MgLa2Zn (P4/mmm) by vdW-DF2 (remark: without LO-TO splitting) → ω_max(Γ) 179 cm^-1
rhombohedral Ag4SrSb2 (R-3m, no. 166) by PET-OMat-S (machine-learned potential) (remark: without LO-TO splitting) → ω_max(Γ) 134 cm^-1
β-mercury sulfide (F-43m, no. 216), +3% (001) biaxial strain by LDA+SOC (remark: without LO-TO splitting) → ω_max(Γ) 186 cm^-1; vs expt.: HgS (F-43m): highest zone-centre phonon 177 cm⁻¹ (film, optical spectra)
triclinic Cd2SiSeS3 (P1, no. 1), at the lattice parameters of Hg2SiSeS3 by r2SCAN (remark: without LO-TO splitting) → ω_max(Γ) 509 cm^-1
tetragonal ordered Ga0.2Al0.8P (I-4, no. 82) by GFN1-xTB (tight binding) (remark: without LO-TO splitting) → ω_max(Γ) 385 cm^-1
trigonal Hg2Mg4SeTe5 (P3m1, no. 156) by MACE-MPA-0 (machine-learned potential) (remark: without LO-TO splitting) → ω_max(Γ) 285 cm^-1
tetragonal ZnHfBi (P4/nmm, no. 129) by HISS (remark: without LO-TO splitting) → ω_max(Γ) 181 cm^-1
trigonal Pb5CdSe3Te3 (P3m1, no. 156) by GFN1-xTB (tight binding) (remark: without LO-TO splitting) → ω_max(Γ) 184 cm^-1
orthorhombic germanium monosulfide (Pmn2_1, no. 31) by rVV10 (remark: without LO-TO splitting) → ω_max(Γ) 216 cm^-1
hexagonal hafnium lead carbide (P6_3/mmc, no. 194), +1.5% (0001) biaxial strain by PBEsol (remark: without LO-TO splitting) → ω_max(Γ) 581 cm^-1
HfSn2Te6 (R-3), at 2 GPa by rVV10 (remark: without LO-TO splitting) → ω_max(Γ) 162 cm^-1
YPtAu2 (I4/mmm) by MACE-MPA-0 (machine-learned potential) (remark: without LO-TO splitting) → ω_max(Γ) 162 cm^-1
monoclinic Ni2CuAl5 (Pm, no. 6) by MACE-MPA-0 (machine-learned potential) (remark: without LO-TO splitting) → ω_max(Γ) 429 cm^-1
monoclinic Mg2ZnI6 (C2/m, no. 12), at the lattice parameters of Mg2CdI6 by r²SCAN+D3(BJ) (remark: without LO-TO splitting) → ω_max(Γ) 243 cm^-1
tetragonal TiNi5Sb (P4/mmm, no. 123) by PET-OMat-S (machine-learned potential) (remark: without LO-TO splitting) → ω_max(Γ) 286 cm^-1
tetragonal MgAg2SnTe4 (P-42m, no. 111) by r2SCAN (remark: without LO-TO splitting) → ω_max(Γ) 258 cm^-1
tetragonal InGa2Al2P5 (I-4m2, no. 119) by PET-MAD-S 1.6 (machine-learned potential) (remark: without LO-TO splitting) → ω_max(Γ) 456 cm^-1
orthorhombic ordered Hg0.5Zn0.5S (Pmn2_1, no. 31) by Stillinger-Weber (force field) (remark: without LO-TO splitting) → ω_max(Γ) 451 cm^-1
tetragonal Rb2CdF2I2 (I4/mmm, no. 139), -0.5% (001) biaxial strain by r2SCAN (remark: without LO-TO splitting) → ω_max(Γ) 207 cm^-1
SrMgCo2Si2 (P-3m1) by r2SCAN (remark: without LO-TO splitting) → ω_max(Γ) 388 cm^-1
GaAl5P6 (P-4m2), at 2 GPa by r2SCAN (remark: without LO-TO splitting) → ω_max(Γ) 502 cm^-1
2H delafossite cuprous aluminate, +1.6% (10-10) biaxial strain by rigid-ion Morse (force field) (remark: without LO-TO splitting) → ω_max(Γ) 908 cm^-1; vs expt.: unstrained CuAlO2 (rhombohedral delafossite, R-3m): highest zone-centre phonon 767.2 cm⁻¹ (Raman spectroscopy)
orthorhombic scandium(III) selenide (Pnma, no. 62) by PBEsol (remark: without LO-TO splitting) → ω_max(Γ) 278 cm^-1
orthorhombic Ba2Co3S5 (Cmmm, no. 65) by PBEsol (remark: not the ground state; doubtful: it relaxed to a cell whose proportions differ from the given one's by over 8%; without LO-TO splitting) → ω_max(Γ) 427 cm^-1